With HSE06@PBE, we obtain for triclinic Al5SbP2As2 in P1, triclinic a calculated band gap of 1.91 eV. Calculations on a nanosheet of rhombohedral antimony triiodide in R-3, rhombohedral (1-layer) with HSE06@PBE yield a calculated band gap of 2.82 eV. When bulk SbI3 (R-3) is measured, the band gap is 2.1 eV (single crystal, 295 K, optical absorption). With HSE06 hybrid DFT, we obtain for the (010) surface of Al3InN4 in Cm (8.0 Å film) a calculated band gap of 2.71 eV. With r2SCAN+D3(BJ), we obtain for a thin film exposing the (11-20) face of Cd2PCl (around 9 Å in thickness, indices relative to the ordered structure's axes, outermost P exchanged for Sb) a calculated band gap of 1.08 eV. Calculations on a nanosheet of Hf4TeS7 with revPBE yield a calculated band gap of 0.82 eV. Calculations on beta-Si3N4 in P63/m with HSE06@PBE yield a calculated band gap of 5.71 eV. In the lab, Si3N4 (amorphous) shows a band gap of 4.8 eV (photoelectron spectroscopy). Calculations on the (10-10) surface of α-quartz silica in P3221, trigonal (11.4-Å-thick slab) with revPBE+D3(BJ) yield a calculated band gap of 2.65 eV. Experiment gives bulk SiO2 (quartz, P3121) a band gap of 9.0 eV (approximate). Calculations on a nanosheet of orthorhombic NaSbSeTe in Pmn21, orthorhombic (N = 2 layers) with PBE+D3(BJ) yield a calculated band gap of 0.19 eV. With HSE06 hybrid DFT, we obtain for the (100) surface of tetragonal Zn5S4Te in I-4m2, tetragonal (7.8-Å-thick slab) a calculated band gap of 2.41 eV. Calculations on a nanosheet of monoclinic W3MoS8 in Cm, monoclinic (N = 2 layers) with DFT-LDA yield a calculated band gap of 1.20 eV. Measurements on Mo0.25W0.75S2 (alloy, P63/mmc) find an optical gap of 1.9 eV (1 layer, reflectance contrast at room temperature). With HSE06@PBE, we obtain for the (110) surface of GaP (gallium phosphide) (11.5-Å-thick slab) a calculated band gap of 1.75 eV. Experiment gives GaP (F-43m) a band gap of 2.24 eV (p-type). Calculations on a nanosheet of hexagonal WSeTe in P63mc, hexagonal (1-layer) with DFT-LDA yield a calculated band gap of 1.40 eV.